Simulation summary

formula & space group & case & method & ΔH_f [eV/atom] & expt. \\
\hline
KFeO2 & I-4 & - & r²SCAN+U & -1.66 & KFeO2 (Pbca): formation enthalpy = -691 kJ/mol, or -1.79 eV/atom (298 K, thermochemical tables) \\
LaMgPtSn & #216 & - & PBE & -0.60 & - \\
YCoGa5 & P4/mmm & - & r2SCAN & -0.45 & - \\
YMn2O4 & P-1 & - & r2SCAN & -2.67 & - \\
La2MgPtGe2 & #156 & - & PBE & -0.86 & - \\
Cs2RbOsO6 & #42 & - & r2SCAN & -1.43 & - \\
NpPt15Al4 & #123 & - & r2SCAN & -0.73 & - \\
NaAgSnTe2 & #129 & - & HSEsol & -0.49 & - \\
Zn3H2Cl4 & Fdd2 & - & r2SCAN & -0.90 & - \\
Zr3Ni2Be4 & #12 & - & r2SCAN & -0.27 & - \\
TlCN & #129 & - & HSE06 & 0.47 & - \\
CH9P2O2N & P1 & - & r²SCAN+D4 & -0.50 & - \\
HfPt & #62 & - & r2SCAN & -1.20 & HfPt (phase not stated): formation enthalpy = -226.7 kJ/mol, or -1.175 eV/atom (crystal structure not reported) \\
BeSiN2 & P21/c & - & r2SCAN & -1.33 & - \\
Na4BeO3 & #44 & - & HSE06 & -1.45 & - \\
Co7H & R-3 & - & r2SCAN & 0.05 & - \\
NaScZr2Se6 & P-31m & - & r²SCAN+rVV10 & -1.66 & - \\
YZnPb & #186 & - & r2SCAN & -0.41 & - \\
BaCuF5 & #15 & - & r2SCAN & -2.78 & - \\
BaZrSe3 & #70 & - & r²SCAN+rVV10 & -1.78 & - \\
BaRh2Be2 & #139 & NM calculation & r2SCAN & -0.42 & - \\
CsNa2Bi3F12 & P3 & - & PBE & -2.52 & - \\
Rb2LiYP2 & #115 & - & r2SCAN & -0.94 & - \\
Bi2Ge7Te10 & #160 & - & r²SCAN+rVV10 & -0.08 & - \\
Pd5AuBi4 & #25 & NM calculation & r2SCAN & -0.18 & - \\
SrCu2SiSe4 & Ama2 & - & HSE06 & -0.80 & - \\
TlSb & #216 & - & r2SCAN & 0.08 & - \\
BaSrO2 & #166 & - & r²SCAN+rVV10 & -2.91 & - \\
Tm6AuBi2 & P-62m & - & r2SCAN & -0.70 & - \\
NaPtAs & #63 & - & r2SCAN & -0.57 & - \\
TmMgSn & I4/mmm & - & r2SCAN & -0.62 & - \\
RbY2CuSe4 & #63 & - & r2SCAN & -1.76 & - \\